DFT results

Task: estimate the DFT (PBEsol) result for C54 titanium disilicide (+2% [001] uniaxial strain, lateral dimensions fixed).
Answer: mean distance to the closest neighbouring atom 2.561 angstrom, d_min(Ti–first shell) 2.576 angstrom and first-shell Ti bond distance (max.) 2.760 angstrom

Q: What does PET-MAD-S 1.6 (machine-learned potential) give for Ag2AlGaSe4 (space group I-4)?
A: The formation energy from the elements is -0.64 eV per atom.

Q: What does PET-MAD-S 1.6+D3(BJ) (machine-learned potential) give for PtS2 (space group P-3m1) (-1.6% biaxial strain in the (0001) plane) (remark: doubtful: it relaxed to a cell whose proportions differ from the given one's by over 8%)?
A: The lowest zone-centre optic mode frequency (negative when imaginary) is 305.4 1/cm.

Q: What does SCAN give for BaSrHfZrO6 (space group F-43m) (remark: doubtful)?
A: The directionally averaged hole effective mass (harmonic mean) is 1.261 m₀.

Q: What does DFT (PBEsol) give for BaPb3 (space group R-3m) ((0001) plane strained biaxially by -2.25%) (remark: doubtful)?
A: The strain energy E_s is 7.150 meV/atom.

Q: What does r2SCAN+rVV10 give for ZrTiSiGe (space group Pm) (at 12 GPa)?
A: The D(E) averaged from about 0.2 eV below to about 0.2 eV above E_F is 0.225 states/eV per atom.

Q: What does r2SCAN+D3(BJ) give for Ga8Se5S3 (space group Cm) (-3.6% biaxial strain in the (100) plane)?
A: The calculated smallest direct gap is 2.057 eV.

Task: estimate the SevenNet-l3i5 (machine-learned potential) result for TaIrCoNi (space group Pmmm).
Answer: G_Hill 67.48 GPa, polycrystalline Young's modulus (Hill) 185.8 GPa, polycrystalline Poisson's ratio ν (Hill average) 0.376, polycrystalline longitudinal elastic wave velocity v_l 4.713 km s⁻¹, polycrystalline transverse sound velocity 2.099 km s⁻¹ and elastic Debye temperature θ_D 297.6 K

Task: estimate the DFT (r2SCAN) result for Sr3MnTaO7 (space group Aea2).
Answer: maximum atom-resolved spin moment 3.730 Bohr magnetons

Task: estimate the DFT (PBE) result for La2Y2Lu2O9 (space group P3m1) (uniaxial strain ∥ [0001]: +2.4%).
Answer: electron band mass 1.94 m₀

Task: estimate the DFT (PBE) result for 2H-copper gallium oxide ((0001) plane strained biaxially by +1.6%) (remark: without LO-TO splitting).
Answer: highest optical phonon frequency at Γ 710 1/cm
When unstrained CuGaO2 (rhombohedral delafossite, R-3m) is measured, the highest zone-centre phonon is 729 cm⁻¹ (Raman spectroscopy).

Q: What does PBEsol+U give for a 2D sheet of SnGeRhVTe6 (both in-plane lattice constants changed by +1.2%)?
A: The calculated electronic band gap is 0.65 eV.

Task: estimate the DFT (LDA) result for CsCl-type GdCd (space group Pm-3m).
Answer: D(E) averaged from about 0.2 eV below to about 0.2 eV above E_F 1.418 states/eV per atom, mean Fermi velocity ⟨v_F⟩ 2.402 10⁵ m/s, spin polarization ratio near the Fermi energy 1.65 % and maximum atom-resolved spin moment 7.054 Bohr magnetons

Task: estimate the DFT (PBE) result for CuPt-ordered In2PAs (space group R3m) (+1% uniaxial strain along [0001]) (remark: without LO-TO splitting).
Answer: highest optical phonon frequency at Γ 287 1/cm

Q: What does r2SCAN+D3(BJ) give for SiGe3C4 (space group P-43m)?
A: The mean atomic volume is 11.4 Å³/atom.

Task: estimate the DFT (PBE) result for WC-type niobium mononitride (space group P-6m2).
Answer: formation energy from the elements -1.17 eV per atom
Measurements on NbN (phase not stated) find a formation enthalpy of -236.4 kJ/mol (298.15 K).

Task: estimate the SevenNet-0 (machine-learned potential) result for SiC (silicon carbide) (space group Pmm2).
Answer: mean atomic volume 10.8 Å³/atom
When SiC (R3m) is measured, the volume is 10.34 Å³/atom (diffraction).

Task: estimate the PBEsol0 result for YScGaN3 (space group Imm2).
Answer: calculated electronic band gap 2.64 eV

Task: estimate the DFT (PBEsol) result for Li4AgF5 (space group I4/mmm).
Answer: electron band mass 0.89 m₀

Task: estimate the PW91 result for ZnSiN2 (zinc silicon nitride) (space group P3m1) (pressure: 5 GPa).
Answer: calculated electronic band gap 0.98 eV

Q: What does PET-OMat-S (machine-learned potential) give for Y2AlN3 (space group P-3m1)?
A: The single-crystal elastic constant C44 is 94.43 GPa.

Q: What does DFT (r2SCAN) give for YLuAl2O6 (space group P-3m1)?
A: The calculated electronic band gap is 4.25 eV.

Task: estimate the DFT (PBEsol) result for a 2D sheet of NbWO4.
Answer: electron work function 7.21 eV

Task: estimate the PET-OMat-S (machine-learned potential) result for PbSnPCl (space group R3m).
Answer: K_0 26 GPa